Computed values

Mn5Si3-type Y5Si3 by revPBE -> lattice constant a 8.495 Å, lattice constant c 6.428 Å; vs experiment: a = 8.403, c = 6.303 Å
ErBiW2O9 (space group Pnma, No. 62) by rVV10 -> energy of formation -2.5 eV/atom
epsilon-Cu3Sn (space group Cmcm, No. 63) by vdW-DF2 -> lattice constant a 5.616 Å, lattice constant b 55.475 Å, lattice constant c 4.371 Å; vs experiment: a = 5.521, b = 47.781, c = 4.334 Å (293 K, diffraction, on the paper's own axes)
GdRh2Si2 (space group I4/mmm, No. 139) by PBE0 -> volume 16 Å³/atom
Au2HfAl (space group Fm-3m, No. 225) by DFT-PBE -> volume 18 Å³/atom
LaCuOSe (space group P4/nmm), on the r2SCAN structure by r²SCANh -> theoretical band gap 2.6 eV; vs experiment: band gap 2.8 eV (powder, diffuse reflectance absorption edge)
monoclinic potassium lutetium tungstate by DFT-r2SCAN -> cohesive energy 6.39 eV per atom
tetragonal bismuth oxychloride by BEEF-vdW -> energy of formation -1.3 eV/atom; vs experiment: formation enthalpy -369 kJ/mol (tetragonal)
karrooite (MgTi2O5) (space group Cmcm) by HSEsol -> theoretical band gap 4.5 eV; vs experiment: band gap 3.4 eV (pseudobrookite)
GdNi (space group Cmcm, No. 63) by rev-vdW-DF2 -> spin moment of Gd 6.97 μB, spin moment of Ni 0.03 μB; vs experiment: ordered moment 0.11 μB (orthorhombic CrB type, for Ni, 25 K, Ni L2)
rhodochrosite (MnCO3) (space group R-3c) by DFT-r2SCAN -> bulk modulus 110 GPa; vs experiment: bulk modulus 108 GPa (compression equation of state)
K3Cr2P3S12 (space group P2_1/c, No. 14) by DFT-PBEsol -> energy of formation -0.7 eV/atom
C15 YFe2 by DFT-r2SCAN -> net moment 1.2 μB/atom; vs experiment: saturation moment per atom 0.967 μB (cubic, magnetization)
orthorhombic silicon disulfide by r²SCAN+D4 -> energy of formation -0.8 eV/atom; vs experiment: formation enthalpy -250 kJ/mol, or -0.88 eV/atom (298 K, thermochemical tables)
wurtz-stannite Cu2CdSiS4 by rev-vdW-DF2 -> volume 19 Å³/atom; vs experiment: volume 19.24 Å³/atom (diffraction)
Rb3Ta2AsS11 (space group Cc, No. 9) by RPBE (remark: it relaxed far from the starting structure) -> volume 33 Å³/atom; vs experiment: volume 25.67 Å³/atom (100 K, diffraction)
Cs2Hg3I8 (space group Cm) by BEEF-vdW -> energy of formation -0.7 eV/atom
antimony telluroiodide (space group C2/m, No. 12), on the r2SCAN+rVV10 structure by G0W0@HSE06 -> theoretical least direct gap 1.89 eV
Rb4Ge(P2S6)2 (space group C2/c, No. 15), on the r2SCAN+rVV10 structure by CAM-B3LYP -> theoretical band gap 5.9 eV; vs experiment: Rb4Ge(P2S6)2 (monoclinic): band gap 3.0 eV
sodium (space group Im-3m, No. 229) by SCAN -> bulk modulus 7 GPa; vs experiment: bulk modulus 6.4 GPa (298 K, isothermal)
Al2SiO4(OH)2 (space group Pnma, No. 62) by BEEF-vdW -> energy of formation -2.4 eV/atom
full-Heusler Ni2TiIn by RPBE -> energy of formation -0.3 eV/atom; vs experiment: formation enthalpy -114 kJ/mol (298 K, direct reaction calorimetry)
cooperite (platinum(II) sulfide), on the r2SCAN structure by G0W0@r²SCAN -> theoretical least direct gap 1.54 eV; vs experiment: optical gap 0.8 eV (300 K, direct)
xenotime-type lutetium phosphate by rVV10 -> elastic constant C33 365 GPa, elastic constant C44 78.9 GPa, elastic constant C66 22.1 GPa; vs experiment: C33 382 GPa (Brillouin scattering), C44 84.6 GPa (Brillouin scattering), C66 21.7 GPa (Brillouin scattering)